Simulation summary

r²SCAN predicts that Sc3O4 [P-3] (remark: the magnetic order is undecided) has a magnetization M of 0.04 μB/atom.

r²SCAN gives ZnNbF6 [P21/c] a volumetric mass density of 5.06 g cm⁻³, a formation energy with respect to competing phases of 70 meV/atom and a cohesive energy per atom of 4.59 eV atom⁻¹.

r²SCAN gives a (010)-oriented surface of Co2NiAs [Cmcm] a workfunction of 4.61 eV.

r²SCAN gives Ca2Os2O7 [Imm2] a bulk modulus B of 167 GPa.

r²SCAN gives YFe4Si2 [Pnnm] a cell volume per atom of 14.2 Å3/atom.

r²SCAN+rVV10 predicts that Zn3TeSe2 [P3m1] has an E_f of -0.70 eV atom⁻¹.

r²SCAN+U gives Cu2Sc2O5 [P21/m] a cell volume per atom of 11.7 Å3/atom. When Cu2Sc2O5 (Pna21) is measured, the volume is 11.26 Å³/atom (diffraction).

r²SCAN gives Ba3RuNb4O15 [P4/mbm] a largest site-resolved magnetic moment of 0.87 μ_B, a net magnetization of 0.00 T and a lowest energy among non-FM spin configurations, referenced to FM of -113 meV per magnetic atom.

r²SCAN predicts that a (001)-oriented surface of melilite-type Sr2MgGe2O7 has an E_surf of 1.05 J/m^2.

r²SCAN+rVV10 predicts that La2GeS [R-3m] has an E_f of -1.72 eV atom⁻¹.

r²SCAN+U gives NiFeHfO5 [P21/c] a calculated band gap E_g of 1.12 eV.

r²SCAN+U predicts that Ni2FeO3 [C2/c] has an E_f of -1.26 eV atom⁻¹.

r²SCAN predicts that Zn2MoO5 [Ama2] has a magnetization M of 0.00 μB/atom.

r²SCAN+U gives monoclinic copper(II) oxide [C2/c] a volumetric mass density of 6.15 g cm⁻³ and a formation energy with respect to competing phases of -148 meV/atom. In experiments on CuO (C2/c), the density is 6.5 g/cm³ (298 K).

r²SCAN+rVV10 predicts that RuVO5 [Pmm2] has a magnetization M of 0.00 μB/atom.

r²SCAN+rVV10 predicts that Sr2HgTl [Fm-3m] has a modulus of rigidity of 18 GPa and a Young's modulus E of 47 GPa.